tetragonal Mo2N: calculated and measured properties

Volume: calculated: B3LYP 12.16 Å³/atom; DFT (PBEsol) 11.77 Å³/atom; LAK 12.3 Å³/atom; DFT-LDA 11.57 Å³/atom; PET-OMat-S (machine-learned potential) 12.05 Å³/atom; MACE-MPA-0 (machine-learned potential) 12.29 Å³/atom; PBE+U 14.35 Å³/atom; DFT (r2SCAN) 11.96 Å³/atom; r2SCAN0 11.67 Å³/atom; DFT (PBE) 12.1 Å³/atom; PBE0 11.71 Å³/atom; RPBE 12.27 Å³/atom; hybrid DFT (HSE06) 11.7 Å³/atom; MS1 11.94 Å³/atom | experiment: 11.76 Å³/atom (diffraction)
Lattice constant a: calculated: DFT (r2SCAN) 4.257 Å; DFT (PBE) 4.252 Å; vdW-DF3-opt2 4.239 Å; DFT-LDA 4.19 Å; vdW-DF2 4.358 Å; DFT (PBEsol) 4.216 Å; revTPSS 4.232 Å; hybrid DFT (HSE06) 4.206 Å; PBE0 4.221 Å; OFR2 4.239 Å; RPBE 4.271 Å; AM05 4.207 Å; r2SCANh 4.24 Å; HSE06+D3 4.18 Å | experiment: 4.21 Å (tetragonal); 4.204 Å (β, tetragonal)